Relaxed structures from a DFT study of Be on Bi's site in Bi2Se3 (R-3m)

They can include metastable forms and reference structures, such as a clean host or a free molecule. Learned potentials proposed many of the starting structures, and made any amorphous part.

A periodic cell (BeBi19Se30, net moment 1 μB), relaxed in HSE06 with forces of up to 0.13 eV/Å left:
50
Lattice="-10.3616 3.5894 0 -4.1447 -4.7858 -9.76 -6.217 -5.9823 9.76" pbc="T T T"
Bi -8.286 -2.394 -7.866
Bi -12.452 -2.315 -7.834
Se -12.404 0.061 -6.359
Se -14.566 -3.562 -6.296
Se -6.225 -3.604 -6.331
Se -10.37 -3.523 -6.311
Se -16.636 -4.763 -3.46
Se -12.421 -4.776 -3.447
Se -8.279 -4.801 -3.412
Se -14.422 -1.257 -3.45
Se -6.23 -1.253 -3.425
Se -10.332 -1.245 -3.389
Bi -12.458 -2.396 -1.957
Bi -18.698 -5.957 -1.891
Bi -14.53 -5.976 -1.915
Bi -10.363 -6.023 -1.922
Bi -6.228 -6.035 -1.904
Bi -8.281 -2.377 -1.874
Bi -4.132 -2.394 -1.914
Bi -10.376 1.234 -1.849
Se -12.475 -7.222 -0.071
Se -14.467 -3.786 -0.134
Se -8.251 -7.195 -0.028
Se -16.588 -7.148 -0.007
Se -4.186 -0.016 -0.045
Se -6.115 -3.614 0.141
Se -8.415 -0.039 0.059
Se -10.161 -3.709 0.205
Se -12.852 -0.253 0.31
Be -4.408 -4.059 1.58
Bi -16.34 -4.604 1.829
Bi -10.332 -8.384 1.95
Bi -8.239 -4.662 1.945
Bi -2.133 -1.232 1.912
Bi -6.284 -1.123 1.925
Bi -12.405 -4.796 2.026
Bi -10.56 -1.18 2.014
Se -15.453 -2.138 2.94
Se -4.208 -2.486 3.234
Se -14.493 -6.016 3.447
Se -10.341 -6.009 3.474
Se -12.588 -2.492 3.541
Se -8.328 -2.349 3.479
Se -10.454 -3.753 6.25
Se -8.292 -7.246 6.315
Se -14.645 -3.665 6.348
Se -6.244 -3.587 6.296
Bi -12.461 -4.796 7.849
Bi -8.362 -4.755 7.819
Se -6.228 -5.977 9.726

A periodic cell (BeBi19Se30, charge +1), relaxed in DD-RSH-CAM:
50
Lattice="-10.3616 3.5894 0 -4.1447 -4.7858 -9.76 -6.217 -5.9823 9.76" pbc="T T T"
Bi -8.288 -2.446 -7.832
Bi -12.452 -2.347 -7.797
Se -6.2 -3.577 -6.293
Se -14.56 -3.532 -6.26
Se -10.383 -3.548 -6.281
Se -12.384 0.072 -6.337
Se -16.64 -4.761 -3.48
Se -12.437 -4.784 -3.481
Se -14.459 -1.237 -3.461
Se -8.293 -4.77 -3.42
Se -10.318 -1.247 -3.386
Se -6.249 -1.239 -3.427
Bi -14.54 -5.942 -1.962
Bi -18.716 -5.951 -1.915
Bi -10.377 -6.035 -1.944
Bi -6.223 -6.025 -1.892
Bi -12.505 -2.421 -1.947
Bi -8.305 -2.398 -1.886
Bi -4.151 -2.411 -1.876
Bi -10.405 1.215 -1.859
Se -14.49 -3.764 -0.166
Se -12.462 -7.221 -0.038
Se -8.279 -7.181 -0.023
Se -4.197 -0.014 -0.028
Se -16.591 -7.061 0.078
Se -8.46 -0.028 0.122
Se -10.254 -3.681 0.164
Se -6.048 -3.679 0.22
Se -12.761 -0.183 0.253
Be -4.237 -3.953 1.605
Bi -16.435 -4.801 1.826
Bi -10.34 -8.375 1.903
Bi -12.486 -4.873 1.937
Bi -8.413 -4.662 1.908
Bi -6.271 -1.155 1.935
Bi -2.101 -1.156 1.916
Bi -10.497 -1.094 1.967
Se -14.898 -2.146 2.914
Se -4.159 -2.407 3.254
Se -14.524 -6.055 3.459
Se -10.412 -5.981 3.45
Se -8.379 -2.352 3.473
Se -12.687 -2.572 3.612
Se -10.48 -3.765 6.244
Se -8.308 -7.249 6.311
Se -6.258 -3.607 6.268
Se -14.641 -3.671 6.356
Bi -12.462 -4.83 7.806
Bi -8.354 -4.795 7.806
Se -6.23 -5.956 9.721

A periodic cell (BeBi19Se30, charge -1), relaxed in DD-RSH-CAM:
50
Lattice="-10.3616 3.5894 0 -4.1447 -4.7858 -9.76 -6.217 -5.9823 9.76" pbc="T T T"
Bi -12.412 -2.376 -7.847
Bi -8.278 -2.428 -7.846
Se -14.497 -3.58 -6.331
Se -10.339 -3.618 -6.348
Se -6.223 -3.63 -6.348
Se -12.4 0.049 -6.345
Se -12.436 -4.792 -3.457
Se -14.524 -1.216 -3.47
Se -10.413 -1.195 -3.46
Se -6.222 -1.202 -3.459
Se -16.596 -4.783 -3.445
Se -8.287 -4.808 -3.436
Bi -18.663 -6.002 -1.925
Bi -10.368 -5.985 -1.92
Bi -6.22 -5.988 -1.911
Bi -14.515 -5.924 -1.875
Bi -12.433 -2.376 -1.945
Bi -8.256 -2.411 -1.883
Bi -4.163 -2.396 -1.932
Bi -10.419 1.16 -1.893
Se -14.511 -3.629 -0.06
Se -6.25 -3.56 -0.073
Se -12.423 0.012 -0.073
Se -16.58 -7.159 -0.002
Se -12.439 -7.154 -0.004
Se -8.29 -7.18 0
Se -10.349 -3.586 0
Se -8.301 -0.018 0.019
Se -4.146 -0.023 0.001
Se -10.37 3.575 0.017
Bi -10.352 -8.367 1.919
Bi -8.222 -4.752 1.886
Bi -16.491 -4.712 1.882
Bi -12.487 -4.732 1.886
Bi -6.221 -1.304 1.878
Bi -2.083 -1.293 1.865
Bi -10.453 -1.161 1.866
Be -14.5 -1.195 2.943
Se -6.005 -5.848 3.348
Se -4.146 -2.63 3.329
Se -12.638 -2.267 3.34
Se -14.492 -5.969 3.437
Se -10.348 -5.928 3.397
Se -8.334 -2.378 3.409
Se -8.304 -7.185 6.303
Se -14.483 -3.582 6.296
Se -10.373 -3.635 6.292
Se -6.242 -3.599 6.308
Bi -12.446 -4.76 7.801
Bi -8.322 -4.785 7.821

A periodic cell (BeBi19Se30, net moment 1 μB), relaxed in DD-RSH-CAM:
50
Lattice="-10.3616 3.5894 0 -4.1447 -4.7858 -9.76 -6.217 -5.9823 9.76" pbc="T T T"
Se -14.499 -1.203 -9.733
Bi -12.418 -2.385 -7.827
Bi -8.292 -2.425 -7.831
Se -14.494 -3.588 -6.299
Se -10.343 -3.623 -6.306
Se -6.239 -3.616 -6.311
Se -12.424 0.052 -6.32
Se -16.58 -4.786 -3.471
Se -12.431 -4.784 -3.484
Se -8.298 -4.805 -3.479
Se -14.54 -1.204 -3.498
Se -10.428 -1.19 -3.485
Se -6.227 -1.2 -3.47
Bi -12.436 -2.365 -1.965
Bi -18.648 -6.007 -1.93
Bi -10.363 -5.981 -1.931
Bi -6.221 -5.978 -1.935
Bi -14.505 -5.929 -1.894
Bi -8.26 -2.411 -1.89
Bi -4.162 -2.392 -1.935
Bi -10.42 1.151 -1.893
Se -14.535 -3.659 -0.079
Se -6.261 -3.559 -0.08
Se -12.416 0.024 -0.059
Se -16.57 -7.16 0.003
Se -12.448 -7.163 -0.005
Se -8.312 -7.19 -0.006
Se -10.366 -3.584 -0.013
Se -8.284 -0.006 0.021
Se -4.126 -0.02 0.013
Bi -10.366 -8.357 1.934
Bi -16.5 -4.706 1.884
Bi -12.49 -4.727 1.885
Bi -8.228 -4.746 1.885
Bi -6.22 -1.31 1.892
Bi -2.086 -1.295 1.885
Bi -10.445 -1.169 1.879
Be -14.493 -1.19 2.939
Se -6.003 -5.84 3.334
Se -12.63 -2.265 3.342
Se -14.505 -5.967 3.447
Se -10.364 -5.92 3.415
Se -4.138 -2.626 3.356
Se -8.325 -2.385 3.434
Se -8.296 -7.184 6.29
Se -10.352 -3.653 6.273
Se -14.461 -3.595 6.296
Se -6.222 -3.602 6.294
Bi -12.431 -4.773 7.806
Bi -8.309 -4.796 7.822

A periodic cell (BeBi19Se30, net moment 1 μB), relaxed in DD-RSH-CAM with forces of up to 0.14 eV/Å left:
50
Lattice="-10.3616 3.5894 0 -4.1447 -4.7858 -9.76 -6.217 -5.9823 9.76" pbc="T T T"
Bi -8.293 -2.409 -7.852
Bi -12.452 -2.34 -7.818
Se -14.554 -3.562 -6.291
Se -6.217 -3.587 -6.31
Se -10.382 -3.543 -6.293
Se -12.387 0.07 -6.341
Se -16.633 -4.77 -3.474
Se -12.426 -4.784 -3.454
Se -8.294 -4.777 -3.416
Se -14.447 -1.249 -3.434
Se -10.325 -1.238 -3.383
Se -6.244 -1.235 -3.427
Bi -18.707 -5.953 -1.905
Bi -14.539 -5.967 -1.939
Bi -10.372 -6.004 -1.912
Bi -6.206 -6.015 -1.908
Bi -12.439 -2.438 -1.877
Bi -8.305 -2.389 -1.868
Bi -4.153 -2.413 -1.906
Bi -10.395 1.219 -1.858
Se -14.485 -3.763 -0.145
Se -12.465 -7.219 -0.042
Se -8.276 -7.179 -0.011
Se -16.589 -7.109 0.024
Se -4.191 -0.008 -0.028
Se -10.25 -3.668 0.132
Se -6.085 -3.638 0.146
Se -8.438 -0.031 0.091
Se -12.801 -0.21 0.275
Be -4.335 -4.008 1.578
Bi -16.416 -4.673 1.85
Bi -10.331 -8.368 1.928
Bi -12.432 -4.816 1.938
Bi -2.104 -1.193 1.913
Bi -6.278 -1.147 1.929
Bi -8.206 -4.753 1.985
Bi -10.521 -1.197 1.991
Se -15.226 -2.139 2.935
Se -4.18 -2.464 3.229
Se -14.505 -6.011 3.437
Se -10.337 -5.977 3.454
Se -12.737 -2.497 3.507
Se -8.326 -2.39 3.474
Se -8.301 -7.246 6.303
Se -10.47 -3.752 6.254
Se -6.256 -3.595 6.288
Se -14.639 -3.659 6.361
Bi -8.353 -4.784 7.805
Bi -12.462 -4.812 7.857
Se -6.23 -5.96 9.731
